1. Sr2AuSb (Amm2, #38): PET-OMAD-S (machine-learned potential) formation energy per atom -0.9 eV atom⁻¹
2. Cu2SiS2Se (Imm2, #44): DFT-r2SCAN CBM effective mass 0.33 m_0
3. ZnGeO3 ilmenite, +2.4% biaxial strain in (0001), no Poisson relaxation: DFT-r2SCAN mean nearest-neighbour distance 1.926 Å, d_min(Zn–first shell) 2.019 Å, maximum first-shell Zn–neighbour separation r_max 2.019 Å
4. SrCaAl2Si2O8F2 (C2): G0W0+BSE n(589 nm) with excitonic effects 1.700
5. Zn2SeTe (R-3m, #166): DFT-PBEsol V/N 20 A^3/atom
6. Hf2PtS6 (P-3m1, #164): GLLB-SC harmonic average of the effective mass of holes over crystal directions 1.275 m_0
7. MoPt3 (Pmmn, #59): DFT (LDA) density of states N(E) averaged over approximately E_F ± 0.2 eV 0.707 states/eV per atom
8. NbSn3S8 (P-3m1, #164): HISS calculated band gap E_g 0.0 eV
9. RbBe2BO3F2 (R32): DFT-PBEsol formation energy per atom -2.9 eV atom⁻¹
10. CaSiO2S (P4mm, #99): DFT-PBEsol (remark: doubtful) harmonic average of the effective mass of holes over crystal directions 1.279 m_0
11. L10 MnRh (P4/mmm, #123): DFT-HSE06 V/N 15 A^3/atom; vs experiment: volume 13.75 Å³/atom (diffraction)
12. SrO2 (C2/c, #15): DD-RSH-CAM calculated band gap E_g 7.4 eV
13. Rb2K2Sr3CaAs4 (Fmm2, #42): MACE-MPA-0+D3(BJ) (machine-learned potential) wavenumber of the lowest-lying optical phonon at the Brillouin zone centre (negative if imaginary) 42.47 cm⁻¹
14. CSi11 (P3m1, #156): HISS calculated band gap E_g 0.0 eV
15. TiMo6Ga (Amm2, #38): DFT-r2SCAN ρ 9.245 g/cm³, mean nearest-neighbour distance 2.695 Å, a-axis length 3.176 Å, b-axis length 8.875 Å, cell parameter along the c axis 8.836 Å, ⟨d_NN⟩ (Mo site, 14-fold coordination) 2.901 Å
16. HfN2O6F2 (P-3m1, #164): HSE06+D3 calculated band gap E_g 5.0 eV
17. YAgF4 (P4/mmm, #123): DFT-HSE06 calculated band gap E_g 4.8 eV
18. NaNiO2 (P2_1/c, #14), shear strain of +4.5% between the [100] and [010] directions: PET-OMat-S (machine-learned potential) ΔE vs. the undeformed cell 3.520 meV atom⁻¹, shearing stress (τ) 2.444 GPa
19. CsK3SSe (R3m): DFT-r2SCAN ρ 2.563 g/cm³, mean nearest-neighbour distance 3.282 Å, Cs–neighbour distance averaged over the 4 closest atoms 3.421 Å, K–neighbour distance averaged over the 4 closest atoms 3.344 Å
20. LaScPt2Zn (I-4m2, #119): DFT (LDA) (remark: doubtful: it includes the strain energy of another functional's geometry) formation energy per atom -0.9 eV atom⁻¹
21. Al4AsSb3 (Amm2, #38), pressure: 2 GPa: DFT-PBEsol V/N 27 A^3/atom
22. TiCuAu (I4mm): rev-vdW-DF2 magnetic moment 0.1 μB/atom
23. GaAl2As3 (P3m1, #156), (11-20) plane strained biaxially by +1.6%: PET-OMat-S (machine-learned potential) isotropic average of the lattice thermal conductivity tensor at 300 K 32.09 W/(m·K), phonon thermal conductivity perpendicular to the c-axis at 300 K 35.61 W/(m·K), c-axis lattice thermal conductivity at 300 K 25.05 W/(m·K), isotopically pure lattice thermal conductivity κ_pure at 300 K, averaged over x, y and z 32.45 W/(m·K)
24. Sm2Ag2ZnHgGa4 (C222, #21): DFT-r2SCAN formation energy per atom -0.4 eV atom⁻¹